Q: What does HSE06 hybrid DFT give for a Bi dopant on a Mg site in trirutile-type magnesium tantalate (substitution level 1/4)?
A: The calculated largest eigenvalue gap in the neighborhood of the Fermi level is 3.056 eV and the calculated highest occupied to lowest unoccupied eigenvalue gap is 0.000 eV.
When undoped MgTa2O6 (P42/mnm) is measured, the band gap is 4.28 eV (absorption edge in optical transmission).

Task: estimate the DFT-LDA result for a Cd dopant on an In site (site 3 of 4) in trigonal AlIn2P3 (P3m1) (substitution level 1/16).
Answer: calculated largest eigenvalue gap in the neighborhood of the Fermi level 0.868 eV and calculated highest occupied to lowest unoccupied eigenvalue gap 0.000 eV

Q: What does HSE06 hybrid DFT give for a neutral Sr vacancy (site 2 of 2) in trigonal O9SnSr3Ti2 (P-3m1) (supercell size: 30 atoms) (remark: doubtful: the moment doesn't fit the electron count, so bands are partly filled on this k-mesh)?
A: The calculated largest eigenvalue gap in the neighborhood of the Fermi level is 3.413 eV, the calculated highest occupied to lowest unoccupied eigenvalue gap is 0.000 eV, the net spin magnetisation per cell is 1 μB and the largest on-site spin moment is 0.220 μB.

Task: estimate the HSE06 hybrid DFT result for orthorhombic InS (Pnnm) (remark: doubtful: it relaxed to a cell whose proportions differ from the given one's by over 8%).
Answer: calculated largest eigenvalue gap in the neighborhood of the Fermi level 2.563 eV and calculated highest occupied to lowest unoccupied eigenvalue gap 2.563 eV
Experimentally, InS (Pnnm) has a band gap of 2.11 eV (orthorhombic, single crystal, 10 K, optical absorption).

Task: estimate the TASK result for a Hg dopant on a Ga site in tetragonal Al2GaP2Sb (I-4m2) (substitution level 1/5).
Answer: calculated largest eigenvalue gap in the neighborhood of the Fermi level 1.851 eV and calculated highest occupied to lowest unoccupied eigenvalue gap 0.000 eV

Task: estimate the HSE06 hybrid DFT result for a Mn dopant on a Ru site in orthorhombic H4Mg2Ru (Cmcm) (substitution level 1/8).
Answer: calculated largest eigenvalue gap in the neighborhood of the Fermi level 1.637 eV, calculated highest occupied to lowest unoccupied eigenvalue gap 1.637 eV, net spin magnetisation per cell 1 μB and largest on-site spin moment 0.928 μB

Q: What does PBE0 give for orthorhombic BiInTe (Pnma)?
A: The calculated largest eigenvalue gap in the neighborhood of the Fermi level is 1.441 eV and the calculated highest occupied to lowest unoccupied eigenvalue gap is 1.441 eV.

Task: estimate the HISS result for a N dopant on an O site (site 1 of 2) in rhombohedral La2NaO6Ta (R3) (substitution level 1/24) (remark: doubtful).
Answer: calculated largest eigenvalue gap in the neighborhood of the Fermi level 3.404 eV

Task: estimate the r2SCAN meta-GGA result for Na4BaAs2 (R-3m).
Answer: calculated largest eigenvalue gap in the neighborhood of the Fermi level 1.139 eV and calculated highest occupied to lowest unoccupied eigenvalue gap 1.139 eV

Q: What does HLE16 give for a neutral native Zn interstitial in monoclinic I3SbZn3 (Pm) (supercell size: 28 atoms)?
A: The calculated largest eigenvalue gap in the neighborhood of the Fermi level is 1.938 eV and the calculated highest occupied to lowest unoccupied eigenvalue gap is 1.938 eV.

Task: estimate the MN12-SX result for a neutral S vacancy (site 6 of 7) in trigonal Mo4S7Te (P3m1) (supercell size: 36 atoms).
Answer: calculated largest eigenvalue gap in the neighborhood of the Fermi level 0.261 eV and calculated highest occupied to lowest unoccupied eigenvalue gap 0.261 eV

Q: What does HSE06 hybrid DFT give for neutral interstitial Li in orthorhombic CdS3SeZn3 (Amm2) (supercell size: 32 atoms)?
A: The calculated largest eigenvalue gap in the neighborhood of the Fermi level is 2.044 eV and the calculated highest occupied to lowest unoccupied eigenvalue gap is 0.000 eV.

Task: estimate the HSE06 hybrid DFT result for tetragonal Cl5RbSn2 (I4/mcm).
Answer: calculated largest eigenvalue gap in the neighborhood of the Fermi level 3.853 eV and calculated highest occupied to lowest unoccupied eigenvalue gap 3.853 eV

Task: estimate the HISS result for monoclinic AlGaInN4Sc (Pm).
Answer: calculated largest eigenvalue gap in the neighborhood of the Fermi level 3.805 eV and calculated highest occupied to lowest unoccupied eigenvalue gap 3.805 eV

Q: What does r2SCAN meta-GGA give for F substituting for O (site 1 of 3) in MgZn2O3 (Cc) (1 in 18)?
A: The calculated largest eigenvalue gap in the neighborhood of the Fermi level is 1.925 eV and the calculated highest occupied to lowest unoccupied eigenvalue gap is 0.000 eV.
In the lab, MgZn2O3 (alloy, P63mc) shows a band gap of 3.99 eV (film, optical transmission).

Task: estimate the DFT (PBEsol) result for cubic AlLiPdZr (F-43m).
Answer: calculated largest eigenvalue gap in the neighborhood of the Fermi level 0.875 eV and calculated highest occupied to lowest unoccupied eigenvalue gap 0.875 eV

Q: What does WC give for orthorhombic tantalum pentoxide (Pmmn)?
A: The calculated largest eigenvalue gap in the neighborhood of the Fermi level is 2.035 eV and the calculated highest occupied to lowest unoccupied eigenvalue gap is 2.035 eV.
In experiments on Ta2O5 (Amm2), the band gap is 4.0 eV (powder, diffuse reflectance).

Q: What does RS-DDH give for a Br dopant on a Cl site in orthorhombic Cl2F2PdRb2 (Cmmm) (substitution level 1/8)?
A: The calculated largest eigenvalue gap in the neighborhood of the Fermi level is 5.359 eV and the calculated highest occupied to lowest unoccupied eigenvalue gap is 5.359 eV.

Q: What does r2SCAN meta-GGA give for Na substituting for Al in WAlO4 (C2/m) (1 in 6)?
A: The calculated largest eigenvalue gap in the neighborhood of the Fermi level is 1.772 eV and the calculated highest occupied to lowest unoccupied eigenvalue gap is 1.772 eV.

Q: What does HSE06 hybrid DFT give for an Al dopant on a Zn site (site 3 of 4) in rhombohedral Mg3Se7Zn4 (R3m) (8.33% Al substitution) (remark: doubtful: the k-mesh, or the interpolation on it, may be too coarse)?
A: The calculated largest eigenvalue gap in the neighborhood of the Fermi level is 2.500 eV.

Task: estimate the r2SCAN+D3(BJ)-ATM result for a S dopant on an O site (4-fold site) in rhombohedral La4O12Ti3 (R-3) (substitution level 1/24).
Answer: calculated largest eigenvalue gap in the neighborhood of the Fermi level 2.474 eV and calculated highest occupied to lowest unoccupied eigenvalue gap 2.474 eV
Measurements on La4O12Ti3 (R-3) find an optical gap of 3.9 eV (at an unstated temperature, from a diffuse-reflectance Tauc plot, on a powder).

Task: estimate the SCAN+rVV10 result for monoclinic Cd4SeTe4Zn (Cm).
Answer: calculated largest eigenvalue gap in the neighborhood of the Fermi level 0.869 eV and calculated highest occupied to lowest unoccupied eigenvalue gap 0.869 eV

Task: estimate the GW (G₀W₀@r2SCAN) result for wolframite-type nickel tungstate (remark: not the ground state).
Answer: calculated largest eigenvalue gap in the neighborhood of the Fermi level 3.307 eV and calculated highest occupied to lowest unoccupied eigenvalue gap 3.307 eV
Measurements on it find a band gap of 3.0 eV (monoclinic wolframite, powder, 300 K, optical absorption).

Q: What does DD-r2SCANH give for a neutral Se vacancy (site 1 of 3) in monoclinic Ge4SSe3 (P2_1/m) (supercell size: 32 atoms)?
A: The calculated largest eigenvalue gap in the neighborhood of the Fermi level is 0.989 eV and the calculated highest occupied to lowest unoccupied eigenvalue gap is 0.989 eV.
As measured, GeS0.25Se0.75 (alloy, Pnma) has a band gap of 1.27 eV (nanostructure, diffuse reflectance).